Calculated properties

## Ge3C2 [Imm2]
SevenNet-0 (machine-learned potential) results
volume per atom: 13.9 A^3/atom

## tetragonal V2S [P4/nmm]
r²SCAN+D3(BJ) results
volume per atom: 13.9 A^3/atom

## hexagonal VCaGe3 [P63/mmc]
GGA-PBEsol results
volume per atom: 18.2 A^3/atom

## monoclinic Ga2InAlP3Sb [Pm]
GGA-PBEsol results
volume per atom: 23.4 A^3/atom

## orthorhombic ZnPb3SSe3 [Amm2]
WC results
volume per atom: 26.6 A^3/atom

## monoclinic Al2TeSeS3 [Cm]
rev-vdW-DF2 results
volume per atom: 24.0 A^3/atom

## monoclinic PbCdAsSb [Cc]
r2SCAN meta-GGA results
volume per atom: 33.2 A^3/atom

## Mn4Fe2PbSi [P-4m2]
GGA-PBEsol results
remark: doubtful
volume per atom: 12.2 A^3/atom

## trigonal In2Pd2Sc [P-3m1]
MS-PBEl results
volume per atom: 20.0 A^3/atom

## tetragonal RuCrNb2 [P4/mmm]
r2SCAN meta-GGA results
volume per atom: 15.2 A^3/atom

## triclinic Sn2TiS2SeTe3 [P1]
rev-vdW-DF2 results
volume per atom: 27.7 A^3/atom

## BaSrNCl [R3m]
r²SCAN+D4+SOC results
volume per atom: 25.0 A^3/atom

## hexagonal Au5Lu3 [P-62m]
HSE06 hybrid DFT results
volume per atom: 21.3 A^3/atom

## tetragonal TlMgCsF4 [I4mm]
GGA-PBEsol results
volume per atom: 17.5 A^3/atom

## rhombohedral Pt2Mo3Nb3 [R32]
SevenNet-0 (machine-learned potential) results
volume per atom: 16.7 A^3/atom

## monoclinic Al5InSe5S [Cm]
rev-vdW-DF2 results
volume per atom: 25.3 A^3/atom

## orthorhombic Al2In3P4As [Imm2]
GGA-PBEsol results
volume per atom: 23.8 A^3/atom

## orthorhombic CaBa3Te2Se2 [Cmmm]
HSE06 hybrid DFT results
volume per atom: 37.7 A^3/atom

## Ba2CoB2O6 [C2/m]
GGA-PBEsol results
remark: not the ground state
volume per atom: 12.2 A^3/atom

## trigonal PtSrPoO6 [P312]
r²SCAN+D3(BJ) results
volume per atom: 14.8 A^3/atom

## fcc Pt
WC results
volume per atom: 15.2 A^3/atom
experimental value: volume = 15.08 Å³/atom (diffraction)

## tetragonal Ga2PdRhLa [P4/nmm]
r2SCAN meta-GGA results
volume per atom: 19.2 A^3/atom

## PbHgS2 [P3m1]
r2SCAN meta-GGA results
volume per atom: 26.9 A^3/atom

## YbAg2Si2 [I4/mmm]
PET-OMat-S (machine-learned potential) results
volume per atom: 18.3 A^3/atom